compound; symmetry; system; functional; remark; volume [Å³/atom]; experiment
hexagonal TaAl5; P6_322; -; r²SCAN; -; 15.9; -
hexagonal LiGa2; P6/mmm; -; PBEsol; doubtful; 16.9; -
ZrHfCN; Cm; -; r²SCAN; -; 12.3; -
rhombohedral AuSbO2; R-3m; -; LDA; -; 16.6; -
tetragonal InGaO3; I4/mcm; at 9 gigapascals; PBE; -; 10.6; InGaO3 (P63/mmc) at ambient pressure: volume = 11.42 Å³/atom (diffraction)
fluorite cerium dioxide; -; -; SCAN; -; 13.4; volume = 13.20 Å³/atom (diffraction)
trigonal Al4ZrC4; P-3m1; at 8 gigapascals; PBE; -; 11.4; -
rhombohedral Li2CdZnF6; R3; -; vdW-DF2; -; 11.7; -
monoclinic Fe2Co2Ni; C2/m; at 10 gigapascals; PBE; -; 10.7; -
tetragonal PbAl2TiO6; I-42m; at 10 gigapascals; PET-OMat-S (machine-learned potential); -; 9.9; -
Ag4Sb4Se7S; R3m; -; PBEsol; -; 22.5; -
Mg2SiGeO6; R3; -; PBE; -; 9.6; -
simple cubic bismuth; Pm-3m; -; PBE; -; 35.1; Bi (R-3m): volume = 35.07 Å³/atom (78 K, diffraction)
Al4C2Ge; R3m; at 9 GPa; MACE-MPA-0 (machine-learned potential); doubtful: it relaxed to a cell whose proportions differ from the given one's by over 8%; 13.4; -
orthorhombic GeSn2SiO8; Cmm2; -; MACE-MPA-0 (machine-learned potential); -; 10.6; -
rhombohedral Ge9Si; R3m; (0001) plane strained biaxially by -1.5%; PBEsol; -; 21.9; -
trigonal Sn3S2Se; P-3m1; -; PBEsol; -; 24.5; -
tetragonal TiZrN2; P4/mmm; -; PBE; -; 11.0; -
rhombohedral V2Te3; R-3; (0001) plane strained biaxially by -1%; PET-OMat-S (machine-learned potential); -; 24.8; -
hexagonal AuBi2; P6/mmm; -; PBE; -; 27.9; -
orthorhombic CaIn2Al2; Imm2; -; SevenNet-l3i5 (machine-learned potential); -; 24.7; -
rhombohedral Pb3Ge2Se5; R-3m; at 1.5 gigapascals; PBE; -; 26.3; -
rhombohedral CdZnS2; R3m; -; optB88-vdW; -; 23.2; -
tetragonal RuSn2; I4/mcm; -; SCAN; -; 19.2; volume = 19.37 Å³/atom (diffraction)
NiAs-type beryllium selenide; -; -; PBEsol; -; 14.5; -
Co2ZrSnH6; Amm2; +1.6% biaxial strain in the (001) plane; PET-OMat-S (machine-learned potential); -; 8.9; -
AuIn2; P-3m1; -; PBE; -; 24.2; AuIn2 (Fm-3m): volume = 22.91 Å³/atom (diffraction)
Au2In6Sn; P-3m1; -; SevenNet-0 (machine-learned potential); -; 27.1; -
trigonal zinc germanium nitride (ZnGeN2); P3m1; uniaxial strain ∥ [11-20]: +2.4%; LDA; -; 11.3; unstrained ZnGeN2 (Pna21): volume = 11.40 Å³/atom (diffraction)
orthorhombic VNbO4; Cmmm; uniaxial strain ∥ [100]: -3.6%; PBEsol; -; 10.6; -
RuIr5; C2/m; -; LDA; -; 13.8; -
cubic NbMo; Pm-3m; -; rSCAN; -; 16.6; -